GAM run on CeCuGe (P63/mmc) (remark: doubtful: it relaxed to a cell whose proportions differ from the given one's by over 8%) finished: total magnetic moment per atom = 0.34 μB/atom [measured: saturation moment per atom 0.4 μB (powder, 4.2 K, magnetization to 35 T extrapolated to zero field)]
DFT-PBEsol run on Au₂PtTi (P4/mmm) finished: ΔEf = -0.31 eV/atom
DFT-r2SCAN run on PbGe (Imm2) finished: ρ_calc = 7.330 g/cm^3, mean NN distance = 2.618 Å, lattice parameter a = 4.479 Å, lattice constant b = 14.59 Å, unit-cell parameter c = 7.759 Å, average nearest-neighbor distance at the 4-coordinate Pb site = 2.830 Å
DFT-HSE06 run on Mg₂PbGeBi₄ (I4̄) finished: cell volume per atom = 36.6 Å³/atom
DFT-PBEsol run on IrSi₂ (Fm3̄m) finished: ΔEf = -0.56 eV/atom
HSE06+BSE run on V₂CaO₆ (C2/m), -1.5% biaxial strain parallel to (001) finished: EB of the lowest-lying direct exciton = 1.779 eV, lowest dipole-allowed exciton energy = 2.753 eV, n at 589 nm including e–h interaction = 2.137
DFT-PBEsol run on InAl2NP2 (P3m1) finished: Hill shear modulus = 44.68 GPa, isotropic Young's modulus in the Voigt–Reuss–Hill (VRH) scheme = 116.0 GPa, C11 = 164.7 GPa, C12 = 63.52 GPa, C13 = 54.12 GPa, C33 = 192.2 GPa
DFT-HSE06 run on Ta4Co3 (P6/mmm) finished: electronic DOS in a window of about ±0.2 eV centered on the Fermi energy = 0.612 states/eV per atom
DFT-r2SCAN run on ZnLiP (F4̄3m) finished: lattice parameter a = 5.702 Å, ρ_calc = 3.700 g/cm^3, mean NN distance = 2.469 Å, minimum first-shell distance around Li = 2.469 Å, longest Li–neighbour distance in the first coordination sphere = 2.469 Å [measured: a = 5.751 Å (powder, X-ray diffraction)]
DFT-PBEsol run on Ag₄Mg₂La (I4/mmm) finished: C44 = 21.28 GPa, Poisson's ratio (Hill) = 0.333, longitudinal acoustic velocity (polycrystalline average) = 3.907 km/s, polycrystalline transverse sound velocity = 1.953 km/s, θD^el = 239.7 K
PET-OMAD-S+D3(BJ) (machine-learned potential) run on Sr₂SBr₂ (R3̄m) finished: C44 = 11.33 GPa, Poisson's ratio (Hill) = 0.285
DFT-HSE06 run on GaCuSTe (I2₁2₁2₁), in the unit cell of CuAlSTe finished: calculated band gap = 1.36 eV
DFT (LDA) run on Pb3SnSe4 (R-3m), -3% biaxial strain in the (0001) plane, other dimensions held (remark: without LO-TO splitting) finished: ω_max(Γ) = 175 cm⁻¹
AM05 run on La₂BaO₃ (P3̄m1) finished: ΔEf = -2.84 eV/atom
DFT-HSE06 run on Al3In2NAs4 (Imm2) finished: cell volume per atom = 21.8 Å³/atom
HSE12s run on NbMoAg2Al4 (P-4m2), on the lattice of NbMoCu2Al4 finished: electronic DOS in a window of about ±0.2 eV centered on the Fermi energy = 0.382 states/eV per atom